| Formula | Space group | Case | Theory | Remark | Result | expt. |
|---|---|---|---|---|---|---|
| Ba1 Ge3 Na3 | C2/m | spin-orbit: if heavy | isotropic Eliashberg theory in r²SCAN | - | isotropic Eliashberg T_c (r2SCAN, SOC-corrected where applicable) 0.0 K | - |
| Ga4 Sb2 Sn1 Te1 | I4̄ | - | DFT (r2SCAN) | - | density 5.43 g cm⁻³; decomposition energy ΔE_d (compound minus competing phases) 23 meV/atom; cohesive energy 2.95 eV per atom | - |
| Ba2 O7 Ta2 | Cmcm | - | r²SCAN+rVV10 | - | density 7.77 g cm⁻³; decomposition energy ΔE_d (compound minus competing phases) 20 meV/atom; cohesive energy 7.08 eV per atom | - |
| Ag1 Ga1 S1 Te1 | Cc | - | AMSET without the carriers' screening of phonons (r²SCAN's bands fitted to HSE06's, with spin-orbit coupling) | - | μ_h (AMSET, 600 K) 23 cm² V⁻¹ s⁻¹; p-type PF_max (AMSET, 600 K) 5.4 μW/(cm K²); p-type Seebeck coefficient S (10¹⁹ cm⁻³, 600 K, AMSET) 327 μV K⁻¹; dimensionless figure of merit at 600 K, optimized over hole concentration, for an assumed phonon thermal conductivity 0.25; μ_h (AMSET, 600 K, second-best axis) 16 cm² V⁻¹ s⁻¹; hole POP scattering rate at 600 K (undoped crystal) 104.7 per ps | - |
| Cu1 Ga3 P2 Se2 | Fmm2 | - | DFT (r2SCAN) | - | E_form -0.52 eV per atom | - |
| zircon-type hafnium silicate | - | - | PBE0 | without LO-TO splitting | highest Γ-point phonon frequency 1030 cm^-1 | highest zone-centre phonon = 1022 cm⁻¹ (powder, Raman spectroscopy) |
| (211)-oriented In1 Ni2 Y2 surface | P4/mbm | NM calculation | DFT (r2SCAN) | - | workfunction 3.52 eV | - |
| C4 Ni1 S8 Ta8 | R3̄m | - | r²SCAN, from the optical spectrum | - | plasma frequency ω_p of the free electrons 2.96 eV | - |
| Ag6 Mg3 Zn1 | P4mm | - | r²SCAN, for the best-conducting or the mean polarisation | - | ħω_p of the lowest plasmon (most conductive polarisation or polarisation average) 7.50 eV | - |
| Hg1 Pd6 Te2 | I4mm | - | r²SCAN+rVV10 | - | E_form -0.29 eV per atom | - |
| Ge1 Pt1 Zn1 | Pnma | - | DFT (r2SCAN) | - | frequency shift per unit pressure of the highest Gamma-point phonon 3.51 cm⁻¹ per GPa; mode Grüneisen parameter γ_i for the highest zone-centre optical mode 2.07; Raman pressure coefficient ∂ω/∂p (highest-frequency Raman line) 3.51 cm⁻¹ per GPa; γ_min for Γ-point modes with ω > 50 cm⁻¹ 0.92; bulk modulus under hydrostatic pressure 131 GPa; highest zone-centre vibrational wavenumber excluding the longitudinal-optical (LO) shift 223 cm^-1 | - |
| zirconium monoboride | R3̄m | - | isotropic Eliashberg theory in PBEsol | - | isotropic Eliashberg T_c 0.0 K | ZrB (Fm-3m): superconducting temperature = 3.4 K |